Calculations on a Cu substitutional on Hg (Cu(Hg)) in a sheet of HgCdTe2 (1 in 8) with HSE06 yield a calculated largest gap near E_F of 1.361 eV and a calculated gap between the highest occupied and lowest unoccupied levels of 0.000 eV. With HISS, we obtain for a Ga substitutional on Mg (Ga(Mg)) (site 2 of 2) in β-magnesium molybdate (25% Ga) a calculated largest gap near E_F of 3.080 eV, a calculated gap between the highest occupied and lowest unoccupied levels of 2.387 eV and a net spin magnetic moment per cell of 1 μB. Experiment gives MgMoO4 (C2/m) an optical gap of 4.97 eV (the energy at which the edge's Urbach tails converge, from 100 to 500 K, by optical absorption, on a single crystal).